First-principles data

| compound | symmetry | system | functional | result | observed |
|---|---|---|---|---|---|
| OsGa3 | P42/mnm | - | r²SCAN | unit-cell edge length a 6.483 angstrom; c lattice constant 6.788 angstrom; ρ_calc 9.298 g/cm³; mean nearest-neighbour distance 2.454 angstrom; distance from osmium to the closest atom in its first coordination shell 2.433 angstrom; maximum first-shell bond length around osmium 2.953 angstrom | - |
| rhombohedral Sc2SiTe | R-3m | - | r²SCAN | unit-cell edge length a 3.992 angstrom; c lattice constant 20.14 angstrom; ρ_calc 4.402 g/cm³; mean nearest-neighbour distance 2.790 angstrom; distance from tellurium to the closest atom in its first coordination shell 2.991 angstrom; maximum first-shell bond length around tellurium 2.991 angstrom | - |
| orthorhombic Sn2OFBr | Cmme | - | r²SCAN | unit-cell edge length a 5.683 angstrom; b lattice parameter 12.61 angstrom; c lattice constant 5.716 angstrom; ρ_calc 5.712 g/cm³; mean nearest-neighbour distance 2.487 angstrom | - |
| rhombohedral magnesium metasilicate (MgSiO3) | R32 | 2 GPa | r²SCAN | unit-cell edge length a 4.822 angstrom; c lattice constant 12.74 angstrom; ρ_calc 3.897 g/cm³; mean nearest-neighbour distance 1.832 angstrom; distance from magnesium to the closest atom in its first coordination shell 1.929 angstrom; maximum first-shell bond length around magnesium 2.153 angstrom | MgSiO3 (phase not stated) at ambient pressure: density 3.28 g/cm³ |
| cubic copper(I) tetracyanoborate (CuBC4N4) | P-43m | (111) in-plane biaxial strain of -1.2% | r²SCAN | unit-cell edge length a 5.375 angstrom; ρ_calc 1.909 g/cm³; mean nearest-neighbour distance 1.271 angstrom; distance from boron to the closest atom in its first coordination shell 1.581 angstrom; maximum first-shell bond length around boron 1.581 angstrom; lattice strain perpendicular to the (111) planes 1.772 % | unstrained CuBC4N4 (P-43m): density 1.94 g/cm³ (experimental density, not X-ray); unstrained CuBC4N4 (P-43m): a = 5.431 Å (X-ray diffraction) |
| TiSnPtS6 | R3 | at 8 GPa | r2SCAN+D3(BJ) | unit-cell edge length a 6.004 angstrom; c lattice constant 15.49 angstrom; ρ_calc 5.708 g/cm³; mean nearest-neighbour distance 2.394 angstrom; distance from sulfur to the closest atom in its first coordination shell 2.376 angstrom; maximum first-shell bond length around sulfur 2.519 angstrom | - |
| orthorhombic silicon dioxide (SiO2) | C2221 | - | r²SCAN | unit-cell edge length a 4.933 angstrom; b lattice parameter 8.820 angstrom; c lattice constant 8.209 angstrom; ρ_calc 2.235 g/cm³; mean nearest-neighbour distance 1.607 angstrom | a = 5.034, b = 8.755, c = 8.212 Å (diffraction, on the paper's own axes), density 2.26 g/cm³ (α-tridymite, natural mineral) |
| trigonal Ca2OsO6 | P-3 | - | r²SCAN | unit-cell edge length a 5.351 angstrom; c lattice constant 4.238 angstrom; ρ_calc 5.789 g/cm³; mean nearest-neighbour distance 1.958 angstrom; average distance from Ca to its 6 nearest neighbors 2.409 angstrom | - |
| orthorhombic Fe3Ga | Immm | - | r²SCAN | unit-cell edge length a 3.073 angstrom; b lattice parameter 4.026 angstrom; c lattice constant 7.916 angstrom; ρ_calc 8.046 g/cm³; mean nearest-neighbour distance 2.475 angstrom; distance from iron to the closest atom in its first coordination shell 2.456 angstrom | - |
| chalcopyrite cadmium silicon arsenide | - | - | PBEsol | unit-cell edge length a 5.876 angstrom; c lattice constant 10.96 angstrom; ρ_calc 5.096 g/cm³; mean nearest-neighbour distance 2.430 angstrom; average distance from As to its 4 nearest neighbors 2.495 angstrom | a = 5.884, c = 10.882 Å (chalcopyrite, 298 K), density 5.12 g/cm³ (chalcopyrite, 298 K, X-ray) |
| SrRhGa | P4/nmm | -1.5% biaxial strain in the (001) plane | r²SCAN | unit-cell edge length a 4.332 angstrom; c lattice constant 7.562 angstrom; ρ_calc 6.090 g/cm³; mean nearest-neighbour distance 2.718 angstrom; distance from gallium to the closest atom in its first coordination shell 2.492 angstrom; maximum first-shell bond length around gallium 2.492 angstrom | - |
| orthorhombic ordered In0.2Ga0.2Al0.6P | Imm2 | (001) in-plane biaxial strain of +1% | r²SCAN | unit-cell edge length a 3.967 angstrom; b lattice parameter 3.967 angstrom; c lattice constant 27.53 angstrom; ρ_calc 3.222 g/cm³; mean nearest-neighbour distance 2.399 angstrom; distance from phosphorus to the closest atom in its first coordination shell 2.378 angstrom | - |